tetragonal KLiMgSe$_2$ in I$\bar{4}$m2 by MACE-MPA-0+D3(BJ) (machine-learned potential) => formation enthalpy -1.32 eV per atom
rhombohedral AgCd$_2$Ga in R3m by DFT-LDA => near-Fermi-level density of states (DOS, window half-width ≈ 0.2 eV) 0.288 states/eV per atom, average v$_F$ 9.977 10⁵ m/s
β-Cu$_2$HgI$_4$ by DFT-LDA => lowest ω$_{opt}$(Γ) (< 0 if imaginary) 40.98 1/cm
C15 NbCr2 in Fd-3m, +1.6% uniaxial strain along [001] by PET-OMat-S (machine-learned potential) => atomic volume 14.1 Å³/atom [expt.: unstrained NbCr2 (Fd-3m): volume 14.13 Å³/atom (diffraction)]
trigonal SnTaS$_3$Se in P3m1 by HSE => computed electronic band gap 0.00 eV
orthorhombic K$_2$BrCl in Cmmm by GGA-PBEsol => static relative permittivity 3.4
monoclinic Li$_3$BrICl in Cc, +1.5% biaxial strain in the (100) plane by GGA-PBEsol => atomic volume 25.5 Å³/atom
V5RuGe2 in P-4m2 by PET-OMAD-S (machine-learned potential) => formation enthalpy -0.44 eV per atom